Simulation summary

Zn2SbAsO7 (space group C2/m) by GGA-PBEsol (remark: doubtful) => hole mass (harmonic mean over directions) 1.780 m_e
chromic oxide (space group R-3c), (11-20) in-plane biaxial strain of -0.5% by GGA-PBEsol (remark: doubtful: the result may have an error that comes from the set-up or the analysis) => mean electron effective mass 1.62 electron masses
MnCr2CoGe2 (space group P3m1) by GGA-PBEsol (remark: not the ground state) => formation energy -0.04 eV per atom
ordered CaCl0.4Br1.6 (space group P4/n) by PET-OMAD-S (machine-learned potential) => elastic constant C44 14.11 GPa, Poisson's ratio (Hill average) 0.287, longitudinal speed of sound in a polycrystal 3.762 km/s, transverse speed of sound in a polycrystal 2.056 km/s, elastic Debye temperature 228.9 K
AlBN2 (space group P3m1), at 4 GPa by GGA-PBEsol (remark: without LO-TO splitting) => highest zone-center phonon frequency 1034 cm⁻¹
L10 TiGa (space group P4/mmm), -1.2% uniaxial deformation along [001] by r²SCAN => lowest optical phonon at the zone centre (negative if imaginary) 206.4 cm⁻¹
InGaAlSb3 (space group Imm2), (100) in-plane biaxial strain of +1% by GGA-PBEsol (remark: without LO-TO splitting) => highest zone-center phonon frequency 310 cm⁻¹
cubic strontium titanium oxide (space group Pm-3m) by GGA-PBE => bulk modulus 169 GPa [experiment: bulk modulus 172.03 GPa (perovskite, cubic, 298 K, isothermal, from single-crystal elastic constants, ultrasonic pulse)]
SrCdZnAs2 (space group P3m1), (0001) in-plane biaxial strain of +2% by SevenNet-l3i5 (machine-learned potential) => energy relative to the unstrained cell 4.990 meV/atom, mean in-plane stress, positive in tension 1.553 GPa
Ca2TiNbSe6 (space group P-3m1) by GGA-PBE (remark: without LO-TO splitting) => highest zone-center phonon frequency 297 cm⁻¹
W2Ag (space group Fmmm), +0.75% uniaxial deformation along [100] by GGA-PBE => density of states within about 0.2 eV of the Fermi level 0.721 states/eV per atom, mean Fermi velocity 5.041 10⁵ m/s, energy relative to the unstrained cell 0.408 meV/atom, uniaxial stress, positive in tension 1.315 GPa
ordered Mg0.2Hg0.8Se0.6Te0.4 (space group R3m) by PET-OMat-S (machine-learned potential) => shear modulus (Hill average) 13.53 GPa, Young's modulus (Hill average) 36.25 GPa, elastic constant C11 61.92 GPa, elastic constant C12 29.24 GPa, elastic constant C13 23.63 GPa, elastic constant C33 62.50 GPa
ordered Hg0.5Cd0.5S0.5Te0.5 (space group R3m), (10-10) in-plane biaxial strain of -1.5% by PET-OMAD-S (machine-learned potential) => volume 29.1 Å³ per atom
lutetium orthotantalate (space group R-3m) by GGA-PBE (remark: without LO-TO splitting) => highest zone-center phonon frequency 690 cm⁻¹
HfMoN2 (space group P-6m2) by r²SCAN (remark: without LO-TO splitting) => highest zone-center phonon frequency 487 cm⁻¹
2H-elemental silver by AM05 (remark: doubtful: it includes the strain energy of another functional's geometry) => energy relative to the fcc structure 4.38 meV/atom
1T-TiTe2 (space group P-3m1) by PBE+D3(BJ) => density 6.677 g/cm³, mean distance to the nearest neighbour 2.748 Å, lattice constant a 3.695 Å, lattice constant c 6.374 Å, mean distance from the Ti site to its 6 nearest neighbours 2.748 Å [experiment: density 6.28 g/cm³, a = 3.777, c = 6.498 Å (CdI2 type, X-ray diffraction)]
Bi2SbTe3 (space group P3m1), (0001) in-plane biaxial strain of -1% by PET-OMAD-S+D3(BJ) (machine-learned potential) => volume 30.6 Å³ per atom
Ni3Sn-type La3Al by GGA-PBE => volume 30.9 Å³ per atom
CuZnTlSb2 (space group Pmmm) by GGA-PBE (remark: doubtful) => density of states at the Fermi level 0.493 states/eV per atom
FeCoB2 (space group Pmc21), +2.4% strain along the [001] axis, no transverse cell relaxation by GGA-PBE => net magnetic moment 0.29 μB per atom
Ga4HfGeSi2O14 (space group Cm) by AM05 => calculated smallest direct gap 2.898 eV
LiPtCd2 (space group Fm-3m), on the lattice of LiPtGa2 by GGA-PBEsol => mean distance to the nearest neighbour 2.643 Å, mean distance from the Cd site to its 8 nearest neighbours 2.643 Å
wurtzite HgTe (space group P63mc), started as Cmc21 by PBE+D3 => formation energy -0.07 eV per atom [experiment: HgTe (F-43m): formation enthalpy -7.6 kcal/mol (298 K)]
wurtzite InSb (space group P63mc) by PBE+D3(BJ) (remark: without LO-TO splitting) => highest zone-center phonon frequency 176 cm⁻¹ [experiment: InSb (F-43m): highest zone-centre phonon 184.8 cm⁻¹]
IrCoSi2 (space group P21), +1% uniaxial deformation along [100] by GGA-PBEsol => energy relative to the unstrained cell 0.728 meV/atom, uniaxial stress, positive in tension 1.968 GPa
CdFe2O4 (space group I41/amd) by PET-OMat-S (machine-learned potential) (remark: doubtful) => shear modulus (Hill average) 47.99 GPa, Young's modulus (Hill average) 130.0 GPa, Poisson's ratio (Hill average) 0.354, longitudinal speed of sound in a polycrystal 6.186 km/s, transverse speed of sound in a polycrystal 2.940 km/s, elastic Debye temperature 426.4 K
In2Al4NSb5 (space group P3m1), lattice parameters set to In2Ga4NSb5 values by GGA-PBEsol => mean distance to the nearest neighbour 2.518 Å, mean distance from the Al site to its first shell of neighbours 2.546 Å
Y3Sc3FeSb2 (space group Amm2) by PET-OMat-S (machine-learned potential) => formation energy -0.59 eV per atom
TiHfCN (space group Cm), +0.75% uniaxial deformation along [010] by PET-OMAD-S (machine-learned potential) => energy relative to the unstrained cell 0.746 meV/atom, uniaxial stress, positive in tension 2.937 GPa
sobolevskite (PdBi) (space group P63/mmc), on the lattice of PdTe by GGA-PBE => density of states within about 0.2 eV of the Fermi level 0.429 states/eV per atom, mean Fermi velocity 8.995 10⁵ m/s
ZrAlC2 (space group P4/mmm) by GGA-PBE => density of states within about 0.2 eV of the Fermi level 0.617 states/eV per atom, mean Fermi velocity 4.367 10⁵ m/s, shear modulus (Hill average) 105.0 GPa, Young's modulus (Hill average) 266.7 GPa, elastic constant C11 354.9 GPa, elastic constant C12 124.7 GPa